Calculated properties

[PBEsol] PtCu2 (Fm-3m): atomic volume = 15.5 Å³ per atom
[HSE06] HfPt2Se4Te2 (P-3m1) (remark: doubtful: it includes the strain energy of another functional's geometry): enthalpy of formation = -0.81 eV atom⁻¹
[optPBE-vdW] InAl2B2N5 (Imm2): shear modulus (VRH average) = 124.9 GPa, VRH Young's modulus = 314.3 GPa, Poisson's ratio (Voigt–Reuss–Hill average) = 0.258, aggregate compressional wave velocity VP = 9.142 km s⁻¹, polycrystalline transverse sound velocity = 5.220 km s⁻¹
[PBEsol] NiPt (P4/mmm), on the lattice of RuPt: density of states within about 0.2 eV of the Fermi energy = 1.631 states/eV per atom, Fermi velocity averaged over the Fermi surface = 3.035 10⁵ m/s, DOS spin polarization near EF = -64.74 %, maximum local spin moment = 0.799 μB; vs expt.: unstrained Ni0.5Pt0.5 (alloy, Fm-3m): ordered moment 0.28 μB (for Ni, magnetic diffuse neutron scattering)
[HSE06+D3(BJ)] PtBr3I (C2/m): atomic volume = 27.0 Å³ per atom
[HSE06] CsKOsO4 (I-4): lowest q = 0 optical phonon frequency ν_opt (minus sign if imaginary) = 57.07 cm-1
[r2SCAN] ordered HfTa0.5Nb0.5Ge (Immm), +1.5% shear strain between [001] and [010]: nearest-neighbor distance averaged over all atoms = 2.751 Å, smallest first-neighbour distance of tantalum = 2.724 Å, longest Ta bond length in the first coordination shell = 2.773 Å
[HSE06+D3] orthorhombic silicon disulfide, -1.5% uniaxial strain along [100]: lowest q = 0 optical phonon frequency ν_opt (minus sign if imaginary) = 68.13 cm-1
[HSE12s] BaMn2Sb2 (I4/mmm), +3% uniaxial strain along [100] (remark: not the ground state): computed band gap = 0.00 eV; vs expt.: unstrained BaMn2Sb2 (tetragonal ThCr2Si2-type, I4/mmm): band gap 0.41 eV (four-probe electrical resistivity)
[r2SCAN] anti-CdI2-type Ti2O (P-3m1), -1% uniaxial strain along [1-100] (remark: without LO-TO splitting): highest Γ-point phonon frequency = 501 cm-1
[MACE-MPA-0 (machine-learned potential)] Ga3NPSb (P3m1), at 4 GPa (remark: without LO-TO splitting): highest Γ-point phonon frequency = 455 cm-1
[PBEsol] CdZn6O7 (R3m): volumetric mass density = 5.947 g/cc, nearest-neighbor distance averaged over all atoms = 1.974 Å, a = 3.249 Å, lattice parameter c = 56.52 Å, mean distance between the oxygen site and the 4 closest atoms = 2.002 Å
[HSE12s] TaW2ReP4 (C2): computed band gap = 0.00 eV
[r2SCAN+D3(BJ)+SOC] RbZnGaBr6 (P312) (remark: doubtful): harmonic average of the effective mass of holes over crystal directions = 1.819 mₑ
[r2SCAN+D3(BJ)] 1T-hafnium disulphide, +1.5% shear strain between [1-100] and [11-20]: lowest q = 0 optical phonon frequency ν_opt (minus sign if imaginary) = 155.5 cm-1, orientation-averaged phonon thermal conductivity at 300 K = 13.43 W/m·K, phonon thermal conductivity perpendicular to the c-axis at 300 K = 18.69 W/m·K, Tr(κL)/3 at 300 K with zero isotopic mass variance = 13.53 W/m·K
[PBEsol] B2NAs (R3m): lowest q = 0 optical phonon frequency ν_opt (minus sign if imaginary) = 117.2 cm-1
[r2SCAN+D3(BJ)+SOC] Sc2Cd2C (R-3m) (remark: doubtful: it includes the strain energy of another functional's geometry): enthalpy of formation = -0.46 eV atom⁻¹
[r2SCAN] AlGe2Sb (I-42d), +1.6% biaxial strain in the (001) plane: E_strain = 4.215 meV atom⁻¹, mean in-plane stress (negative in compression) = 1.566 GPa
[HSE06] K2CaPbBr6 (R3): computed smallest direct gap = 4.814 eV
[SevenNet-l3i5 (machine-learned potential)] ScNi2Pb (Fm-3m): enthalpy of formation = -0.34 eV atom⁻¹
[PBEsol] AlAgCu4 (F-43m): atomic volume = 13.0 Å³ per atom
[PBEsol] molybdenum digermanide (Fddd), on the lattice of TiGe2: density of states within about 0.2 eV of the Fermi energy = 0.273 states/eV per atom, direction-averaged Drude plasma frequency = 1.567 eV, bulk resistivity × MFP, directional mean = 62.92 10⁻¹⁶ Ω m²
[RPA@r2SCAN] LiMgPtP (F-43m) (remark: doubtful: it includes the strain energy of another functional's geometry): enthalpy of formation = -0.56 eV atom⁻¹
[GW (G0W0 from r2SCAN)] lanthanum oxybromide (P4/nmm): computed smallest direct gap = 6.907 eV; vs expt.: optical gap 5.35 eV (powder, diffuse reflectance edge)